orthorhombic LaO$_4$Ta | DD-RSH-CAM | calculated minimum direct band gap 6.389 eV
ordered Cd$_{0.75}$Hg$_{0.25}$S$_{0.5}$Se$_{0.5}$ (R3m), shear strain of +2.25% between the [0001] and [11-20] directions | r2SCAN | calculated minimum direct band gap 0.499 eV
F$_8$MgY$_2$ (C2/m) | revPBE0 | calculated minimum direct band gap 10.52 eV
BaBr$_6$Ge$_2$ (C2/m), lattice parameters set to PbGe$_2$Br$_6$ values | evGW0@r²SCAN | calculated minimum direct band gap 4.016 eV
BGa$_2$InP$_4$ (R3m), under biaxial strain of +1% in the (0001) plane | LDA (remark: doubtful: the gap is so narrow that the bands may be crossed or inverted) | calculated minimum direct band gap 0.109 eV
F$_2$HTl (R-3m), -0.5% [0001] uniaxial strain | DD-r²SCANH | calculated minimum direct band gap 7.675 eV
α-PbO2-type GeO2 (Pbcn) | DD-RSH-CAM | calculated minimum direct band gap 5.564 eV; vs lab value: GeO2 (rutile, P42/mnm): band gap = 4.68 eV (10 K, optical absorption)
ordered In$_{0.5}$Ga$_{0.5}$S (R3m) | r²SCAN+D3(BJ) | calculated minimum direct band gap 1.486 eV